First-principles data

| Formula | Symmetry | Case | observed | Theory | Remark | Result |
|---|---|---|---|---|---|---|
| TiMoSe₂Te₂ | P3m1 | neutral Se-on-Te antisite defect (next to 3 Mo), 24 atoms per supercell, pure elements as reference | - | MACE-MPA-0 (machine-learned potential) | doubtful: it includes the strain energy of another functional's geometry | formation energy -0.50 eV |
| Fe₃Pt₆NiAg₂ | C2/m | - | - | GGA-PBE | - | magnetic moment 1.05 μB/atom |
| CdMnSSe | R3m | (112̄0) face, film thickness 5.7 Å | - | GGA-PBEsol | not the ground state | work function 4.47 eV |
| alpha-quartz SiO₂ | - | - | band gap = 9.0 eV (quartz, approximate) | DFT-LDA | - | theoretical band gap 6.07 eV |
| Si₃CGe₂ | P3m1 | Bi substituting for Ge (site 1 of 2), site fraction 1/8 | - | GGA-PBEsol | - | lattice constant a 3.680 Å; lattice constant c 9.149 Å; mean distance from the doped site to its 4 nearest neighbours 2.576 Å; change in volume per atom 3.426 % |
| Hf₂ZrSe₃Te₃ | Cm | - | - | optB88-vdW | - | volume 28.7 Å³/atom |
| Pd | Fm-3m | (001) surface, 9.8 Å film | Pd (Fm-3m): work function = 5.22 eV (polycrystal, photoelectric effect) | GGA-PBEsol | - | work function 5.17 eV |
| tetragonal SrTiO₃ | - | (100) face, film thickness 5.5 Å | bulk SrTiO3 (perovskite, I4/mcm): band gap = 3.22 eV (single crystal, 8 K, photoluminescence) | GGA-PBE | - | theoretical band gap 3.18 eV |
| ordered Si₀.₅Ge₂.₅N₄ | Pm | - | - | r²SCAN | - | volume 12.0 Å³/atom |
| In2GaAs3 | P3m1 | - | - | GGA-PBEsol | - | volume 26.4 Å³/atom |
| Ir2Co | Immm | (100) surface, 6.7 Å film | - | GGA-PBE | - | magnetic moment 0.60 μB/atom |
| Cd₃SeTe₂ | Imm2 | - | - | GGA-PBE | doubtful: it includes the strain energy of another functional's geometry | formation energy -0.49 eV/atom |
| Mo3NiB3 | Cmcm | - | - | GGA-PBEsol | - | volume 10.1 Å³/atom |
| V₂WMoS₈ | Pmm2 | - | - | PBE+D3(BJ) | - | volume 16.8 Å³/atom |
| chalcopyrite BeSnAs₂ | - | (110) face, film thickness 7.9 Å | - | r²SCAN | - | ionization potential 5.20 eV |
| ReRuB₄ | P6̄m2 | - | - | GGA-PBEsol | - | density of states within about 0.4 eV of the Fermi level 0.197 states/eV per atom |
| 2H-Si₀.₅Ge₀.₅ | - | (112̄0) face, slab thickness 7.9 Å, H-passivated | - | GGA-PBE | - | surface energy relative to the bulk and H2 molecules 0.238 J/m² |
| Si₅C | Imm2 | (100) face, film thickness 3.5 Å | - | GGA-PBE | doubtful: it includes the strain energy of another functional's geometry | surface energy 0.97 J/m2 |
| BiSb₃Se₂Te₄ | Cm | - | - | HSE06@PBE | - | theoretical gap between filled and empty levels 0.021 eV |
| Cs₂Se | Pnma | (001) face, film thickness 5.3 Å | - | GGA-PBEsol | - | electron affinity 0.95 eV |
| LiC | Immm | (010) face, film thickness 16.9 Å | - | PBEsol+D3 | - | electron affinity 3.49 eV |
| CrSi2-type NbGe₂ | - | - | - | MACE-MPA-0 (machine-learned potential) | - | volume 16.3 Å³/atom |
| Li11Mg | P-6m2 | neutral B interstitial, 48-atom cell | - | PW91 | - | density of states within about 0.4 eV of the Fermi level 0.441 states/eV per atom |
| ordered MoSe₁.₅Te₀.₅ | P3m1 | neutral Te-on-Se antisite defect (site 3 of 3), 24 atoms per supercell, pure elements as reference | - | DFT-LDA | - | formation energy 0.75 eV |
| TiMoSe4 | P-6m2 | neutral Ti vacancy, 24-atom cell | - | optB88-vdW | doubtful | density of states within about 0.4 eV of the Fermi level 0.278 states/eV per atom |
| RhIrO4 | Cmmm | (100) surface, 9.6 Å film | - | GGA-PBE | - | mean distance to the nearest neighbour 1.964 Å; distance between the film's outermost nuclei 8.837 Å; shortest distance between two atoms 1.917 Å |
| ordered Hf₀.₅Ti₀.₅B₂ | P6/mmm | vanadium substituting for Ti, site fraction 1/4 | - | r²SCAN | - | density of states within about 0.4 eV of the Fermi level 0.175 states/eV per atom |
| B₂NP | R3m | (112̄0) face, film thickness 10.1 Å | - | rSCAN | - | theoretical band gap 0.22 eV |
| cubic diamond (C) | - | (110) face, slab thickness 8.8 Å, H-passivated | - | GGA-PBE | - | distance between the film's outermost nuclei other than H 7.525 Å; shortest distance between two atoms other than H 1.525 Å |
| Co | Fm-3m | (001) surface, 8.8 Å film | - | GGA-PBE | - | density of states within about 0.2 eV of the Fermi level 1.208 states/eV per atom; spin polarisation near the Fermi level -75.69 %; largest spin moment on one atom 1.872 μB |
| FeAsS | P21/c | neutral Fe-on-S antisite, 36-atom cell | - | GGA-PBEsol | - | largest spin moment on one atom 1.965 μB |
| SnO₂ | P3₁21 | (0001) face, film thickness 10.4 Å | SnO2 (P42/mnm): electron affinity = 4.9 eV | HSE06@PBE | - | electron affinity 5.36 eV |